trigonal TiNi3Al2 (P-3m1, no. 164) by DFT-PBEsol → density of states within about 0.2 eV of the Fermi level 0.389 states/eV per atom
monoclinic Pd3Sn2Sb2 (Cm, no. 8), using the Ni3Sn2Sb2 cell parameters by AM05 → density of states within about 0.2 eV of the Fermi level 0.307 states/eV per atom
tetragonal SrCu2Sb2 (P4/nmm, no. 129), +1% equibiaxial strain in (001) by DFT-PBEsol → density of states within about 0.2 eV of the Fermi level 0.310 states/eV per atom, energy relative to the unstrained cell 1.161 meV/atom, mean in-plane stress, positive in tension 0.952 GPa
orthorhombic In4NP2As (Amm2, no. 38), under 8 GPa pressure by DFT-PBE → density of states within about 0.2 eV of the Fermi level 0.110 states/eV per atom
orthorhombic CoAgSi2 (Pmn2_1, no. 31), under 6 GPa pressure by DFT (r2SCAN) → density of states within about 0.2 eV of the Fermi level 0.363 states/eV per atom
cubic Ru5Cu3 (Im-3m, no. 229) by DFT-PBEsol → density of states within about 0.2 eV of the Fermi level 1.489 states/eV per atom, spin polarisation near the Fermi level 48.33 %, largest spin moment on one atom 1.159 μB
hexagonal FeIr2Ni (P-6m2, no. 187), using the FeCo2Ni cell parameters by DFT-PBEsol (remark: doubtful) → density of states within about 0.2 eV of the Fermi level 1.122 states/eV per atom
rhombohedral Zr3NbC4 (R-3m, no. 166), +1% equibiaxial strain in (0001) by DFT (r2SCAN) → density of states within about 0.2 eV of the Fermi level 0.252 states/eV per atom, energy relative to the unstrained cell 3.966 meV/atom, mean in-plane stress, positive in tension 5.147 GPa
tetragonal Li4NbO4 (I4/m, no. 87), uniaxial strain ∥ [100]: +3%, transverse dimensions constant by DFT-PBEsol (remark: doubtful) → density of states within about 0.2 eV of the Fermi level 0.029 states/eV per atom
tetragonal CuCl2 (P4/mmm, no. 123) by r2SCAN+D3(BJ) (remark: doubtful) → density of states within about 0.2 eV of the Fermi level 0.475 states/eV per atom
stannite Cu2MnSnS4 (I-42m, no. 121) by DFT-PBE → density of states within about 0.2 eV of the Fermi level 0.146 states/eV per atom, spin polarisation near the Fermi level 20.78 %, largest spin moment on one atom 3.917 μB [experiment: ordered moment 4.28 μB (for Mn, at 2 K, by neutron diffraction, on a single crystal)]
rhombohedral Al2PCl (R-3m, no. 166), using the In2PCl cell parameters by AM05 → density of states within about 0.2 eV of the Fermi level 0.325 states/eV per atom
β-Nb2N by DFT (LDA) → density of states within about 0.2 eV of the Fermi level 0.393 states/eV per atom
orthorhombic Zr3AlN (Cmcm, no. 63), -1% equibiaxial strain in (001) by DFT-PBE → density of states within about 0.2 eV of the Fermi level 0.603 states/eV per atom, energy relative to the unstrained cell 3.199 meV/atom, mean in-plane stress, positive in tension -2.812 GPa
A15 Nb3Si by DFT-PBEsol → density of states within about 0.2 eV of the Fermi level 1.288 states/eV per atom
monoclinic Au2PdInSn4 (P2/m, no. 10), +1.5% equibiaxial strain in (001) by DFT (LDA) → density of states within about 0.2 eV of the Fermi level 0.432 states/eV per atom
rhombohedral Pd3PtAl3Ge (R3, no. 146), +1.6% equibiaxial strain in (0001) by DFT-PBEsol → density of states within about 0.2 eV of the Fermi level 0.239 states/eV per atom, energy relative to the unstrained cell 5.906 meV/atom, mean in-plane stress, positive in tension 4.062 GPa
monoclinic FeNbSe4 (P2/m, no. 10) by DFT (LDA) → density of states within about 0.2 eV of the Fermi level 0.542 states/eV per atom, spin polarisation near the Fermi level -44.13 %, largest spin moment on one atom 0.824 μB
ReMoS2Te2 (P3m1), -2% biaxial strain in the (0001) plane by optB88-vdW → density of states within about 0.2 eV of the Fermi level 0.450 states/eV per atom, energy relative to the unstrained cell 8.514 meV/atom, mean in-plane stress, positive in tension -3.177 GPa
Ni3Cu5 (P2/m), +1.5% biaxial strain in the (010) plane by DFT (r2SCAN) (remark: doubtful) → density of states within about 0.2 eV of the Fermi level 0.794 states/eV per atom
hexagonal PdS2 (P6_3/mmc, no. 194) by DFT (LDA) (remark: doubtful) → density of states within about 0.2 eV of the Fermi level 0.300 states/eV per atom
hexagonal Ru4HgPb (P-6m2, no. 187) by WC → density of states within about 0.2 eV of the Fermi level 1.259 states/eV per atom, spin polarisation near the Fermi level -14.57 %, largest spin moment on one atom 0.799 μB
CoNiSi4 (R-3m) by rev-vdW-DF2 → density of states within about 0.2 eV of the Fermi level 0.192 states/eV per atom
NbZr3Si2Ge2 (Pm) by vdW-DF-cx → density of states within about 0.2 eV of the Fermi level 0.430 states/eV per atom